DFT results

r²SCAN+U run on AgCu3O2 (space group Cmce) finished: D_calc = 6.46 g/cm^3, decomposition energy (negative if stable) = 63 meV per atom
r²SCAN+D4 run on SiS (010) (space group Cmc21) finished: surface energy γ = 0.1 J/m^2
DD-r²SCANH with spin-orbit coupling run on BaBe2As2 (space group P-3m1) finished: minimum direct energy gap less the fundamental gap with the dielectric-dependent hybrid DD-r²SCANH = 0.46 eV
DFT-r2SCAN run on Ga2Ge2As (112) (space group I41/amd) finished: surface energy γ = 0.8 J/m^2
DFT-HSE06 run on AlHfBO5 (space group C2/c) finished: calculated Eg = 5.8 eV
DFT-r2SCAN run on La4NdRu4As2P2O6 (space group I4mm) finished: ΔHf = -2.4 eV per atom
DFT-r2SCAN run on BeSiS3 (space group Pmna) finished: aa component of the lattice thermal conductivity tensor at 300 K (BTE with r2SCAN force constants) = 11.51 W/mK, r2SCAN lattice thermal conductivity κL in the b direction at 300 K from the phonon Boltzmann equation = 7.85 W/mK, κph ∥ c (300 K, BTE, r2SCAN) = 8.32 W/mK, phonon mean-free-path at a normalised accumulated thermal conductivity of 0.5 at 300 K (Peierls–Boltzmann equation, r²SCAN) = 68.5 nm, isotopically pure average lattice thermal conductivity at 300 K (r2SCAN, BTE) = 9.43 W/mK, four-phonon scattering fraction for heat-carrying modes at 300 K from the Boltzmann transport equation with r2SCAN = 8.7 %
r²SCAN+rVV10 run on ZnMoN2 (space group P63mc) finished: incompressibility = 262 GPa
DFT-r2SCAN run on MgGeTeO6 (space group P42nm) finished: D_calc = 5.75 g/cm^3, decomposition energy (negative if stable) = 6 meV per atom, cohesive energy = 4.55 eV per atom
r²SCAN+rVV10 run on RbNdTe2 (space group R-3m) (remark: 4f moments left out) finished: net spin moment = 0.0 μ_B/atom
HSEsol run on GdBiFe2O6 (space group Pmn21) (remark: the magnetic order is undecided) finished: net spin moment = 0.0 μ_B/atom
DFT-HSE06 run on In5As3P2 (space group R3m) finished: calculated Eg = 0.7 eV [experiment: In5As3P2 (alloy, F-43m): band gap = 0.79 eV (film, 77 K, photoluminescence)]
DFT-r2SCAN run on Na2Si2O5 (space group Pbcn) finished: modulus of rigidity (G) = 36 GPa, Young modulus = 92 GPa [experiment: Na2Si2O5 (amorphous): shear modulus = 22.9 GPa, Young's modulus = 60.3 GPa]
DFT-r2SCAN run on hollandite KV4O8 finished: D_calc = 4.28 g/cm^3, decomposition energy (negative if stable) = 12 meV per atom, cohesive energy = 5.87 eV per atom, electronic density of states at the Fermi level N(EF) = 0.36 per eV per atom
r²SCAN+rVV10 run on KPt2S3 (space group R-3m) finished: modulus of rigidity (G) = 19 GPa, Young modulus = 50 GPa
r²SCAN+rVV10 run on Ag2HgCd2 (space group I4/mmm) finished: net spin moment = 0.0 μ_B/atom